When As5 Ga3 In3 P1 (No. 146) is calculated with LDA, the mean atomic volume is 24.3 Å^3/atom.
When BaSr2TiAl2O9 (P-3m1) is calculated with PBEsol, the mean atomic volume is 11.5 Å^3/atom.
When Ag1 Zn1 (No. 227) is calculated with r²SCAN, the mean atomic volume is 15.8 Å^3/atom. Measurements on Ag1 Zn1 (Pm-3m) find a volume of 15.72 Å³/atom (diffraction).
When ordered Mg0.8Zn0.2Y (No. 123) is calculated with PBEsol, the mean atomic volume is 25.6 Å^3/atom.